According to BEEF-vdW, MgAg$_{2}$GeSe$_{4}$ [Aem2, orthorhombic] (remark: doubtful: it includes the strain energy of another functional's geometry) has a formation energy of -0.38 eV/atom.
At the MS2 level, CuAl3P2S2 [P-4m2] (remark: doubtful: it includes the strain energy of another functional's geometry) shows a formation energy of -0.80 eV/atom.
According to MACE-MPA-0 (machine-learned potential), In2CN2O2 [P63/mmc] has a formation energy of -0.77 eV/atom.
At the r2SCAN meta-GGA level, Hf$_{2}$ZrVN$_{4}$ [Pmmm, orthorhombic] shows a formation energy of -1.75 eV/atom.
According to DFT (PBEsol), W$_{6}$NiGa [Pm$\bar{3}$, cubic] has a formation energy of 0.08 eV/atom.
According to HSE06 hybrid DFT, Ru$_{6}$PtNi$_{2}$ [P$\bar{3}$m1, trigonal] has a formation energy of 0.19 eV/atom.
According to DFT-LDA, Pt$_{3}$Pd$_{2}$Cu [P$\bar{3}$m1, trigonal] has a formation energy of -0.07 eV/atom.
According to DFT (PBEsol), GaSn [P$\bar{6}$m2, hexagonal] has a formation energy of 0.04 eV/atom.
At the r2SCAN meta-GGA level, Ba$_{2}$AlTaO$_{6}$ [Fm$\bar{3}$m, cubic] shows a formation energy of -3.34 eV/atom.
According to r2SCAN meta-GGA, HfRh [Pmma, orthorhombic] has a formation energy of -0.88 eV/atom. In experiments on HfRh (Pm-3m), the formation enthalpy is -191.6 kJ/mol (experimental value quoted from Topor and Kleppa).
According to DFT-LDA, Ag$_{5}$Cu$_{3}$ [I4mm, tetragonal] (remark: doubtful: it includes the strain energy of another functional's geometry) has a formation energy of 0.09 eV/atom.
According to PET-MAD-S 1.6 (machine-learned potential), BaBi [P$\bar{6}$m2, hexagonal] (remark: doubtful) has a formation energy of -1.12 eV/atom.
According to vdW-DF2, NaIn2LaP2 [P-3m1] has a formation energy of -0.33 eV/atom.
According to r2SCAN meta-GGA, MgCdCu$_{3}$Al [P6$_{3}$mc, hexagonal] has a formation energy of -0.18 eV/atom.
According to PET-OMat-S (machine-learned potential), Nd2S2Te [I4/mmm] has a formation energy of -1.65 eV/atom.
At the HSE06 hybrid DFT level, Sn$_{4}$Ge$_{2}$S$_{3}$Te$_{3}$ [P3m1, trigonal] (remark: doubtful: it includes the strain energy of another functional's geometry) shows a formation energy of -0.19 eV/atom.
According to HSE06 hybrid DFT, Mn2SiSe4 [I-42m] (remark: doubtful: it includes the strain energy of another functional's geometry) has a formation energy of -0.78 eV/atom.
At the DFT (PBEsol) level, Zr6SiAs2 [P-62m] shows a formation energy of -0.95 eV/atom.
At the rev-vdW-DF2 level, Ta$_{2}$VS$_{6}$ [P$\bar{3}$1m, trigonal] shows a formation energy of -1.14 eV/atom.
At the RPA@r2SCAN level, AgIrS$_{2}$ [P$\bar{3}$m1, trigonal] shows a formation energy of -0.31 eV/atom.
According to PET-OMAD-S (machine-learned potential), CdHg4S3Te2 [Imm2] has a formation energy of -0.21 eV/atom.
According to rVV10, RuCo2Ir2ZnGa2 [P4mm] (remark: doubtful: it includes the strain energy of another functional's geometry) has a formation energy of -0.07 eV/atom.
At the vdW-DF2 level, Mn$_{5}$Ru [Amm2, orthorhombic] shows a formation energy of 0.03 eV/atom.
According to DFT (PBEsol), CdTiBr$_{6}$ [R$\bar{3}$, rhombohedral] has a formation energy of -1.16 eV/atom.